First-principles data

Task: estimate the r2SCAN+U result for CoGeTeO6 in Cmm2.
Answer: density 6.29 g/cc

Task: estimate the r²SCAN result for orthorhombic NiPd<sub>3</sub>AuHgAl<sub>3</sub> in Amm2.
Answer: shear modulus G 32 GPa and modulus of elasticity 91 GPa

Task: estimate the HSE06 result for luzonite-type In<sub>0.25</sub>Ga<sub>0.75</sub>N.
Answer: theoretical E<sub>gap</sub> 2.16 eV
As measured, In0.25Ga0.75N (alloy, P63mc) has a band gap of 2.55 eV (film, 105 nm, 295 K, optical transmission).

Q: What does r²SCAN give for tetragonal LaBeB<sub>5</sub> in P4mm?
A: The average volume per atom is 11.1 Å³/atom.

Task: estimate the HSE06 result for hexagonal In<sub>2</sub>W<sub>3</sub>Mo<sub>3</sub>S<sub>6</sub> in P-6.
Answer: theoretical E<sub>gap</sub> 0.50 eV

Task: estimate the r2SCAN+U result for cubic SrCu<sub>3</sub>O<sub>4</sub> in Pm-3n.
Answer: density 6.20 g/cc

Q: What does r²SCAN give for trigonal InGa<sub>6</sub>Al<sub>5</sub>O<sub>18</sub> in P3?
A: The B<sub>0</sub> is 235 GPa.

Task: estimate the HSE06 result for RaGeSi5N8 in Cm, monoclinic.
Answer: theoretical E<sub>gap</sub> 4.68 eV